Simulation summary

monoclinic MoSeF7 in P21 by r²SCAN+U+rVV10 -> volume per atom 14.9 Å³ per atom
trigonal Y2Mg2O5 in P-3m1 by r2SCAN meta-GGA -> volume per atom 12.5 Å³ per atom
Y3AlN4 in Pca21 by r2SCAN meta-GGA -> volume per atom 13.8 Å³ per atom
orthorhombic MgSc2O4 in Pbam by r2SCAN meta-GGA -> volume per atom 10.5 Å³ per atom
tetragonal Li3Fe4As3P in P4mm by r2SCAN meta-GGA -> volume per atom 16.2 Å³ per atom
monoclinic MoMnC in P21/c by r2SCAN meta-GGA -> volume per atom 11.6 Å³ per atom
hexagonal CaAuBi in P63/mmc by r²SCAN+rVV10 -> volume per atom 26.7 Å³ per atom; vs measured: CaAuBi (F-43m): volume 26.80 Å³/atom (diffraction)
trigonal YMoSbO7 in P-3 by r²SCAN+rVV10 -> volume per atom 15.1 Å³ per atom
Ca2AsI in R-3m by HSE06 hybrid DFT -> volume per atom 31.3 Å³ per atom; vs measured: volume 31.10 Å³/atom (diffraction)
SiO2 in I-42d by PBE0 -> volume per atom 11.1 Å³ per atom; vs measured: SiO2 (P3221): volume 12.54 Å³/atom (diffraction)
tetragonal CuFe2O4 in I41/amd by HSE06 hybrid DFT -> volume per atom 10.6 Å³ per atom
trigonal Mg5Se3 in P3 by r²SCAN+rVV10 -> volume per atom 21.3 Å³ per atom